Simulation summary

* rutile MgF2 (space group P42/mnm), biaxial ε∥ = -1%, (001) plane: CHGNet 0.3.0 (machine-learned potential) (remark: without LO-TO splitting) highest zone-center phonon frequency 454 cm-1; vs experiment: unstrained MgF2 (rutile, P42/mnm): highest zone-centre phonon = 511.2 cm⁻¹ (single crystal, 300 K, Raman spectroscopy)
* SrYAuS3 (space group Cmcm): MACE-MPA-0+D3(BJ) (machine-learned potential) (remark: without LO-TO splitting) highest zone-center phonon frequency 311 cm-1
* NiAgIr6 (space group P4/mmm): DFT-PBEsol (remark: without LO-TO splitting) highest zone-center phonon frequency 219 cm-1
* In4Ga2P3As3 (space group P3m1): DFT-PBEsol (remark: without LO-TO splitting) highest zone-center phonon frequency 351 cm-1
* LaCoIn6 (space group P4/mmm): HSE03 (remark: without LO-TO splitting) highest zone-center phonon frequency 194 cm-1
* cubic perovskite CaNbO3: hybrid DFT (HSE06) (remark: without LO-TO splitting) highest zone-center phonon frequency 659 cm-1
* Hf4Ga3Al (space group Pmm2): DFT-PBEsol (remark: without LO-TO splitting) highest zone-center phonon frequency 375 cm-1
* BeSiP2 (space group Amm2): DFT-PBEsol (remark: without LO-TO splitting) highest zone-center phonon frequency 652 cm-1